At the PBE0-1/3 level, Ba3Y4O9 [#148] (at the lattice parameters of Ba3In4O9) shows a calculated E_g (direct) of 6.898 eV. Experimentally, unstrained Ba3Y4O9 (R3) has a band gap of 5.59 eV (powder, diffuse reflectance).
According to PET-OMAD-S (machine-learned potential), Ga3BN4 [P-43m] has a Tr(κ_L)/3 at 300 K of 73.14 W/mK and an average lattice thermal conductivity of the isotopically pure crystal at 300 K of 82.15 W/mK.
At the r²SCAN level, Mg2Pb2PAs3 [#5] shows a D_calc of 5.234 g/cm³, an average nearest-neighbor distance of 2.596 Å, an a-axis length of 13.63 Å, a b of 6.135 Å, a unit cell dimension c of 6.084 Å and a β angle of the conventional unit cell of 116.3 deg.
According to HSE, TaIr2Ni [#123] has a θ_D^el of 396.9 K.
At the r²SCAN level, AgB [R-3m] (remark: doubtful) shows an average v_F of 8.870 10⁵ m/s.
According to GGA-PBEsol, TiAl2 [#191] has a formation energy per atom of -0.31 eV atom⁻¹.
According to r²SCAN, Ba2CaSnSe4 [#10] has an atomic volume of 31.7 Å³/atom.
According to DFT-LDA, LiAuMoSe4 [#82] has an atomic volume of 24.4 Å³/atom.